First-principles data

Q: What does DFT (r2SCAN) give for Ba₃IrO₆ [C2/m]?
A: The maximum local magnetic moment is 1.19 μB, the saturation magnetization is 0.00 T and the energetic preference for ferromagnetism over the lowest-lying alternative ordering is -28 meV per magnetic atom.

Task: estimate the HSE06+D3 result for Ba₄ZnScRuMoO₁₂ [Pmmn].
Answer: magnetization M 0.00 μ_B/atom

Task: estimate the DFT (r2SCAN) result for NbFeB₂ [Pnma].
Answer: bulk modulus B_0 256 GPa

Q: What does DFT (r2SCAN) give for BaBiZnF₇ [P2₁/c]?
A: The atomic volume is 14.8 A^3/atom.

Task: estimate the r2SCAN+rVV10 result for Bi2TaO5 [P-1].
Answer: D_calc 9.37 g/cc, E_hull (compound itself excluded from the hull) 57 meV atom⁻¹, cohesive energy of the solid 5.55 eV atom⁻¹ and density of states at the Fermi level 0.03 per eV per atom

In the lab, Fe3NiN (Pm-3m) shows a saturation moment per atom of 1.43 μB (powder).
Q: What does DFT (r2SCAN) give for γ′-Fe₃NiN?
A: The maximum local magnetic moment is 2.57 μB, the saturation magnetization is 1.94 T, the absolute DOS spin polarization at E_F is 72 % and the energetic preference for ferromagnetism over the lowest-lying alternative ordering is 102 meV per magnetic atom.

Q: What does DFT (r2SCAN) give for CoMnGaCrN₄ [P4/nmm] (remark: the magnetic order is undecided)?
A: The magnetization M is 0.01 μ_B/atom.

Task: estimate the DFT (r2SCAN) result for ScGeO2(BO3) [Cc].
Answer: magnetization M 0.00 μ_B/atom